With HSE06@PBE, we obtain for Cd2SeTe (P-4m2) a calculated band gap of 1.24 eV. Calculations on LiNbO3-type ZnGeO3 (R3c) (+1% biaxial strain in the (10-10) plane) with rigid-ion Morse (force field) yield a volume of 9.6 Å³/atom. With GGA-PBEsol, we obtain for orthorhombic TiNiSi (+1% biaxial strain in the (001) plane) a volume of 13.0 Å³/atom. In experiments on unstrained TiNiSi (Pnma), the volume is 13.19 Å³/atom (diffraction). Calculations on pyrite-type OsS2 (Pa-3) with GGA-PBE yield a shear modulus (Hill average) of 139.1 GPa, a Young's modulus (Hill average) of 337.2 GPa, an elastic constant C11 of 452.8 GPa, an elastic constant C12 of 66.36 GPa, an elastic constant C44 of 111.4 GPa and a Poisson's ratio (Hill average) of 0.212. With GGA-PBEsol, we obtain for GeSi3O8 (P3) (at 6 GPa) a mean electron effective mass of 0.59 m_e. Calculations on KLaTi2O6 (Amm2) (+3.38% shear strain between [100] and [001]) with GGA-PBE yield a mean electron effective mass of 1.02 m_e. Calculations on PbGe2SiO8 (P2) (on the lattice of SnGe2SiO8) with HSE06@PBE yield a calculated smallest direct gap of 2.955 eV. Calculations on CoNi4Si10 (R-3m) with LDA yield a density of states within about 0.4 eV of the Fermi level of 0.221 states/eV per atom. With MACE-MPA-0+D3(BJ) (machine-learned potential), we obtain for B2AsSb (P-4m2) (remark: without LO-TO splitting) a highest zone-center phonon frequency of 513 cm-1. With GGA-PBEsol, we obtain for an isolated sheet of Sc2PCl2I (-1.5% biaxial strain in its plane) an electron affinity of 3.82 eV. Calculations on an isolated sheet of NbWMo2S5Se3 (-2% biaxial strain in its plane) with GGA-PBE yield a calculated band gap of 0.00 eV. Calculations on layered perovskite K2NiF4 with r²SCAN yield a volume of 14.7 Å³/atom. Measurements on it find a volume of 15.06 Å³/atom (diffraction). With r²SCAN, we obtain for MgAl2HfO6 (P-3m1) a formation energy of -3.17 eV/atom. Calculations on ReTeMo2O12 (I4mm) with PET-OMAD-S (machine-learned potential) yield a volume of 14.5 Å³/atom. With GGA-PBEsol, we obtain for Mn3Se2 (P4mm) a density of 7.112 g/cm³, a mean distance to the nearest neighbour of 2.399 Å, a lattice constant a of 3.602 Å, a lattice constant c of 5.807 Å and a mean distance from the Mn site to its first shell of neighbours of 2.514 Å. Calculations on calcite-type ScBO3 (at 6 GPa) with GGA-PBE yield a change in volume of -3.525 %. With MACE-MPA-0 (machine-learned potential), we obtain for TiNiSi4 (R-3m) a lowest optical phonon at the zone centre (negative if imaginary) of 143.3 cm⁻¹. With r2SCAN+rVV10, we obtain for Pb2InPO6 (Pmm2) a calculated smallest direct gap of 1.722 eV. Calculations on Cd5HgS6 (P3m1) (+1.12% shear strain between [0001] and [11-20]) with Stillinger-Weber (force field) yield an energy relative to the unstrained cell of 0.346 meV/atom and a shear stress of 0.400 GPa. Calculations on InGaAlP3 (P3m1) with GGA-PBE yield a shear modulus (Hill average) of 41.19 GPa, a Young's modulus (Hill average) of 103.7 GPa, an elastic constant C11 of 132.8 GPa, an elastic constant C12 of 43.56 GPa and an elastic constant C13 of 36.15 GPa. With GGA-PBE, we obtain for Ag2Se (I4/mmm) (+1% biaxial strain in the (001) plane, other dimensions held) (remark: without LO-TO splitting) a highest zone-center phonon frequency of 66 cm-1. With GGA-PBE, we obtain for PbSnTi2O6 (P4/mmm) (remark: without LO-TO splitting) a highest zone-center phonon frequency of 745 cm-1. With GGA-PBE, we obtain for W2Cr (P-3m1) a density of states within about 0.2 eV of the Fermi level of 0.909 states/eV per atom. With r²SCAN, we obtain for stannite-type Cu2CoSiS4 a net magnetic moment of 0.00 μB/atom.